Simulation summary

| Formula | Space group | Case | observed | Method | Remark | Result |
|---|---|---|---|---|---|---|
| Fe₃Co₂ | Fmmm, no. 69 | +0.75% biaxial strain in the (001) plane | - | PET-OMat-S (machine-learned potential) | - | volume 12 Å^3/atom |
| NaNbO3 | Amm2 | - | NaNbO3 (Pbcm): static permittivity = 600 (single crystal) | PBEsol | - | low-frequency dielectric constant 217 |
| BaCaTi2O6 | P4/mmm | - | - | PBE | - | computed band gap 1.8 eV |
| P₃Se₂S | P3̄m1, no. 164 | - | - | PBEsol | - | mass density 4.495 g/cc; ⟨d_NN⟩ 2.576 Å; unit cell dimension a 3.645 Å; lattice constant c 9.081 Å; average nearest-neighbor distance at the 6-coordinate P site 2.593 Å |
| Si₃C₅ | - | sheet | - | PBEsol+D3(BJ) | doubtful | CBM depth below vacuum 4.3 eV |
| TaN | P-62m | - | volume = 11.34 Å³/atom (diffraction) | vdW-DF-cx | - | volume 11 Å^3/atom |
| titanium(IV) oxide(B) | - | +1.5% uniaxial strain along [010] | unstrained TiO2 (anatase, I41/amd): hole mass = 0.8 m_e | GFN1-xTB (tight binding) | doubtful | hole effective mass m_h* harmonically averaged over directions 4.540 m0 |
| GeSi5C6 | P3m1 | on the lattice of SnSi5C6 | - | PBE | - | electron effective mass 0.45 m0 |
| nickelous chloride | - | sheet, +1.2% biaxial strain in its plane | - | PBE | - | CBM depth below vacuum 5.5 eV |
| Re₃B | Cmcm, no. 63 | +2% uniaxial strain along [100] | unstrained Re3B (Cmcm): volume = 12.21 Å³/atom (diffraction) | r2SCAN | - | volume 12 Å^3/atom |
| SnSi₄Ge₅ | I4̄m2, no. 119 | - | - | PBE | - | unit cell dimension a 4.039 Å; lattice constant c 28.61 Å; mass density 4.228 g/cc; ⟨d_NN⟩ 2.457 Å; shortest bond length from Sn to its first coordination sphere 2.615 Å; maximum distance from Sn to its first-shell neighbors 2.615 Å |
| tetragonal perovskite barium metatitanate | - | at 2.5 GPa | BaTiO3 (P4mm): band gap = 3.3 eV (n-type) | HSE06 | - | computed band gap 3.2 eV |
| YSc₂Al₂N₅ | R3m, no. 160 | - | - | PBE | - | electron effective mass 0.32 m0 |
| NbOsO₄ | Cmmm, no. 65 | +2% uniaxial strain along [100], other dimensions held | - | BLYP | - | near-Fermi-level density of states (DOS, window half-width ≈ 0.2 eV) 0.547 states/eV per atom |
| InGaAs₂ | P1, no. 1 | - | Ga0.5In0.5As (alloy, F-43m): band gap = 0.81 eV | PBE | - | computed band gap 0.0 eV |
| Ge₂Si | C2/m, no. 12 | -0.5% biaxial strain in the (001) plane | - | B3PW91 | - | computed band gap 1.5 eV |